Computed values

* ZnAl2 (space group P-3m1, no. 164): PBE+D3 density of states within about 0.2 eV of the Fermi level 0.339 states/eV per atom, mean Fermi velocity 13.17 10⁵ m/s
* TiN (space group I4/mmm, no. 139), neutral N vacancy, (001)-oriented, in-plane biaxial strain of +0.75%, supercell size 54 atoms: PBEsol mean outward shift of the defect site's first shell of neighbours 0.092 Å, largest shift of a host atom 0.097 Å
* Y2Sc2AlN5 (space group R3m, no. 160): PET-OMat-S (machine-learned potential) elastic constant C44 113.9 GPa
* CoNi3Si8 (space group Pmmm, no. 47), substitutional Ga on the Si site (next to 4 Ni), on 1 of 16 sublattice sites: PBE density of states within about 0.4 eV of the Fermi level 0.177 states/eV per atom
* Co6NiPtSi8 (space group R3, no. 146): LDA (remark: doubtful: it includes the strain energy of another functional's geometry) formation energy -0.65 eV per atom
* K2MnV2O7 (space group P-421m, no. 113), neutral vanadium vacancy, 24-atom host supercell: PBE net spin moment of the cell 9 μB, largest spin moment on one atom 4.254 μB
* Li2CO3 (space group P21/m, no. 11): HSE06@PBE calculated band gap 7.07 eV; vs experiment: Li2CO3 (C2/c): optical gap 7.5 eV (roughly, between 7.1 and 7.6 eV by the onset's assumed shape, at 295 K, by reflection electron energy loss spectroscopy)
* CuGaSSe(0 1 0) (space group Cc, no. 9), 3.9 Å thick: PBE mean distance to the nearest neighbour 2.265 Å, distance between the film's outermost nuclei 2.556 Å, shortest distance between two atoms 2.216 Å